Q: What does HSE give for tetragonal Al$_4$PAs$_2$Sb in P$\bar{4}$2m?
A: The theoretical E$_{gap}$ is 1.25 eV.

When unstrained SnSe (orthorhombic Pnma layered) is measured, the band gap is 0.94 eV (powder, 300 K, diffuse reflectance).
Q: What does r2SCANh give for α-SnSe in Pnma (+6.75% shear strain between [010] and [100])?
A: The theoretical E$_{gap}$ is 1.24 eV.

Q: What does GGA-PBEsol give for orthorhombic intermetallic LaYPt$_2$ in Amm2 (+0.8% (001) biaxial strain)?
A: The theoretical E$_{gap}$ is 0.00 eV.

Task: estimate the r²SCAN result for Rb4OCl2 in I4/mmm.
Answer: theoretical E$_{gap}$ 0.81 eV

Task: estimate the r²SCAN result for orthorhombic ScHf$_2$N (scandium hafnium nitride) in Cmmm (in the unit cell of ScTi$_2$N).
Answer: theoretical E$_{gap}$ 0.00 eV

Task: estimate the HSE06+D3(BJ) result for monoclinic C$_2$H$_3$HgClN in P2$_1$/m.
Answer: theoretical E$_{gap}$ 0.00 eV

Task: estimate the r2SCAN+D3(BJ) result for trigonal BaPtWO$_6$ (barium platinum tungsten oxide) in P312.
Answer: theoretical E$_{gap}$ 2.10 eV

In the lab, SiO2 (phase not stated) shows a band gap of 8.8 eV (approximate value).
Q: What does HSE give for monoclinic SiO$_2$ in P2$_1$/c?
A: The theoretical E$_{gap}$ is 7.49 eV.